HfTeO<sub>5</sub> (C2/c) by r2SCAN → calculated least direct gap with spin-orbit coupling 2.95 eV
HfZrGe2O8 (I-4m2) by r2SCAN → calculated least direct gap with spin-orbit coupling 5.10 eV
zinc tin diarsenide (ZnSnAs<sub>2</sub>) (P-4m2) by r2SCAN+rVV10 → calculated least direct gap with spin-orbit coupling 0.06 eV; vs experimental value: ZnSnAs2 (I-42d): band gap 0.7 eV (polycrystal, thermal gap from Arrhenius slope of high-temperature conductivity)
Rb3In(IO3)6 (P-1) by r2SCAN → calculated least direct gap with spin-orbit coupling 3.50 eV
Rb2SnSi3O9 (P63/m) by r2SCAN → calculated least direct gap with spin-orbit coupling 5.16 eV
TaCu<sub>3</sub>Te<sub>2</sub>Se<sub>2</sub> (Cmm2) by r2SCAN+rVV10 → calculated least direct gap with spin-orbit coupling 1.75 eV
Bi<sub>4</sub>PbTe<sub>7</sub> (P-3m1) by r2SCAN+rVV10 → calculated least direct gap with spin-orbit coupling 0.06 eV; vs experimental value: band gap 0.2 eV
MgTe (R3m) by r2SCAN+rVV10 → calculated least direct gap with spin-orbit coupling 2.88 eV; vs experimental value: MgTe (F-43m): band gap 3.6 eV
RhSbSe4 (C2/m) by r2SCAN+rVV10 → calculated least direct gap with spin-orbit coupling 0.69 eV
Ag<sub>5</sub>SbS<sub>4</sub> (Cmc2<sub>1</sub>) by r2SCAN → calculated least direct gap with spin-orbit coupling 1.00 eV; vs experimental value: band gap 1.6 eV (stephanite)
2H-lead diiodide (P-3m1) by r2SCAN+rVV10 → calculated least direct gap with spin-orbit coupling 1.72 eV; vs experimental value: band gap 2.32 eV (hexagonal, 298 K)
Bi<sub>3</sub>LuO<sub>6</sub> (R-3) by r2SCAN → calculated least direct gap with spin-orbit coupling 2.57 eV